DFT results

crystal  symmetry  functional  rigidity modulus [GPa]  elastic modulus (E) [GPa]  negative ratio of transverse to axial strain  D$_{calc}$ [g/cm^3]  bulk modulus [GPa]  universal anisotropy  expt.
BaIr$_{8}$P$_{4}$  I4/m, tetragonal  DFT-r2SCAN  86.6  230  0.33  14  222  0.56  -
GaSc$_{2}$Zn$_{3}$  Pmm2, orthorhombic  DFT-r2SCAN  64.4  156  0.21  5.73  86.5  0.29  -
N$_{4}$ZnZr$_{8}$  I4/m, tetragonal  DFT-r2SCAN  70.3  182  0.29  6.71  145  2.7  -
C$_{10}$H$_{12}$AgF$_{3}$N$_{2}$O$_{2}$  P$\bar{1}$, triclinic  r2SCAN+rVV10  5.9  16.1  0.36  2.13  18.4  4.6  -
Mn$_{2}$Ru$_{3}$V  P4/mmm, tetragonal  DFT-r2SCAN  114  291  0.28  9.51  219  0.12  -
BaFe2Se3  Pm  r2SCAN+rVV10  16.8  44.1  0.31  5.45  36.5  0.98  BaFe2Se3 (Pnma): bulk modulus = 33 GPa (powder, synchrotron X-ray diffraction in a diamond anvil cell with helium)
AuCa$_{5}$Zn$_{2}$  I4/mcm, tetragonal  DFT-r2SCAN  13.1  34.8  0.33  3.85  33.9  0.62  -
Al$_{2}$C$_{3}$Hf$_{5}$  R$\bar{3}$m, rhombohedral  DFT-r2SCAN  124  293  0.19  10.3  155  0.03  -
ordered Ta$_{0.25}$Nb$_{0.75}$S$_{2}$  R$\bar{3}$m, rhombohedral  r2SCAN+rVV10  25.7  65.0  0.27  4.96  37.8  7.1  -
Y3Si2  P4/mbm  DFT-r2SCAN  57.0  138  0.21  4.49  78.9  0.12  -
Ru$_{5}$Sc$_{4}$Ti  P4/mmm, tetragonal  DFT-r2SCAN  68.6  181  0.32  7.67  165  0.50  -
Ag$_{2}$AlInSr  Imm2, orthorhombic  DFT-r2SCAN  18.0  48.7  0.36  6.18  55.7  0.92  -
C$_{4}$TaTi$_{3}$  Cmmm, orthorhombic  DFT-r2SCAN  216  516  0.20  7.44  282  0.00  -
Sr2LaYSe4  P2/m  r2SCAN+rVV10  37.1  93.0  0.25  5.38  62.4  1.6  -
NiCu3  I4/mmm  DFT-r2SCAN  66.7  178  0.34  9.31  180  1.9  -
CuF$_{3}$  P6$_{3}$22, hexagonal  DFT-r2SCAN  56.0  141  0.25  4.79  94.2  0.38  -
NbVMnNi9  R3m  DFT-r2SCAN  93.8  246  0.31  8.84  218  0.28  -
Mn$_{2}$Ta  Fd$\bar{3}$m, cubic  DFT-r2SCAN  102  245  0.20  11.7  137  0.01  -
AuGeTb  P6$_{3}$mc, hexagonal  DFT-r2SCAN  50.1  129  0.29  11.3  98.1  0.31  -
Al$_{4}$MnSe$_{8}$Zn  C2, monoclinic  DFT-r2SCAN  24.2  61.0  0.26  4.14  41.8  0.91  -
RuRh2Pd  R-3m  DFT-r2SCAN  134  344  0.28  12.3  261  0.57  -
Hf$_{2}$Ni$_{3}$Zn  P4mm, tetragonal  DFT-r2SCAN  57.4  154  0.34  11.4  158  1.1  -
Ge$_{2}$La$_{4}$Sn$_{5}$  P2/m, monoclinic  DFT-r2SCAN  31.2  80.0  0.28  6.84  60.8  0.43  -
Ba$_{2}$CaF$_{12}$Mg$_{3}$  R$\bar{3}$m, rhombohedral  DFT-r2SCAN  26.6  70.7  0.33  4.11  69.3  0.10  -